DFT results

CaTiO2Se (space group Amm2) by DFT (LDA) → computed smallest direct gap 2.145 eV
SiC3 (space group Imm2), +3% uniaxial strain along [100] by GFN1-xTB (tight binding) → directionally averaged hole effective mass (harmonic mean) 1.052 m_0, ΔE vs. the undeformed cell 11.42 meV atom⁻¹, uniaxial stress σ (positive in tension) 14.29 GPa
ordered Sn0.25Si0.75 (space group Fmm2), +1.8% [100]/[001] shear strain by GFN1-xTB (tight binding) → softest optical mode frequency at q = 0 (negative if unstable) 75.06 cm^-1
MoTaTe4 (space group P-3m1) by rev-vdW-DF2 → computed energy gap 0.0 eV
Cu3Ni (space group Pmmm), biaxially strained by -1.2% in the (001) plane by DFT-PBE → cell length a 2.519 Å, lattice parameter b 3.534 Å, lattice parameter c 5.170 Å, D_calc 8.995 g/cm³, mean nearest-neighbor separation 2.516 Å, minimum distance from Cu to its nearest neighbors 2.515 Å
Pb2SbVO6 (space group Amm2) by DFT-PBEsol → formation enthalpy -1.6 eV atom⁻¹
Zn3Au (space group Pm-3m) by WC → electronic density of states near the Fermi level (within about 0.2 eV) 0.247 states/eV per atom
ordered Sc0.5In0.5N (space group R-3m), biaxially strained by -0.8% in the (0001) plane by DFT-PBE → ΔE vs. the undeformed cell 2.047 meV atom⁻¹, mean biaxial stress (tension positive) -3.368 GPa
BiGaSe2Te (space group R3m) by PET-MAD-S 1.6+D3(BJ) (machine-learned potential) → softest optical mode frequency at q = 0 (negative if unstable) -37.36 cm^-1
InGaS2 (space group P4/mmm) by DFT-PBEsol → electronic density of states near the Fermi level (within about 0.2 eV) 0.370 states/eV per atom, GH 27.77 GPa, VRH-averaged elastic modulus E 73.55 GPa, C11 104.9 GPa, C12 62.46 GPa, C13 39.20 GPa
Fe4Co3Ni (space group Cmmm), +3% shear strain between [100] and [010] by DFT-PBEsol → electronic density of states near the Fermi level (within about 0.2 eV) 1.019 states/eV per atom, spin polarization around the Fermi energy -72.14 %, largest atomic spin magnetic moment 2.686 μB, ΔE vs. the undeformed cell 3.971 meV atom⁻¹, shearing stress 3.912 GPa
PbGeCO (space group P3m1), lattice fixed to that of PbSnCO by rev-vdW-DF2 → mean nearest-neighbor separation 2.075 Å, Ge-site bond length averaged over the 4 nearest neighbours 2.073 Å
Ga5P2AsSb2 (space group Cm), -3% uniaxial strain along [001] by DFT-PBEsol → volume per atom 23 Å³/atom
Ga2InN3 (space group Cm) by HSE06@PBE → computed smallest direct gap 1.647 eV
gamma-CuBr (space group F-43m), +1.6% strain applied along the [110] axis by BLYP (remark: without LO-TO splitting) → highest phonon wavenumber at q = 0 (without LO–TO splitting) 106 cm^-1; vs measured: unstrained CuBr (F-43m): highest zone-centre phonon = 135 cm⁻¹ (77 K, inelastic neutron scattering)
GeNBr, 2D sheet by DFT-PBE → computed energy gap 1.5 eV
Ga2AsBi (space group P-4m2), biaxially strained by -2.25% in the (110) plane by AM05 → ΔE vs. the undeformed cell 7.207 meV atom⁻¹, mean biaxial stress (tension positive) -1.948 GPa
Au3Ge (space group Fm-3m) by DFT-PBEsol → electronic density of states near the Fermi level (within about 0.2 eV) 0.185 states/eV per atom, average Fermi velocity 11.72 10⁵ m/s
wurtzite GaP (space group P63mc), -0.75% biaxial strain in the (0001) plane by PET-OMat-S (machine-learned potential) → volume per atom 21 Å³/atom; vs measured: unstrained GaP (F-43m): volume = 20.24 Å³/atom (diffraction)
PbSc3C (space group Pm-3m) by PET-OMat-S (machine-learned potential) → compression modulus 96 GPa
MgZn4O5 (space group R3m), +1% biaxial strain in the (0001) plane by DFT (r2SCAN) → electron effective mass m* 0.22 m_0
ordered BaS0.5Te0.5 (space group R-3m), biaxially strained by +0.75% in the (0001) plane by PET-OMAD-S+D3(BJ) (machine-learned potential) → volume per atom 35 Å³/atom
Nb4Ta3ZrN8 (space group P3m1), biaxially strained by +1% in the (0001) plane by DFT-PBEsol → electronic density of states near the Fermi level (within about 0.4 eV) 0.243 states/eV per atom
Ti2GeO6 (space group C2) by rigid-ion Morse (force field) (remark: doubtful) → softest optical mode frequency at q = 0 (negative if unstable) 14.25 cm^-1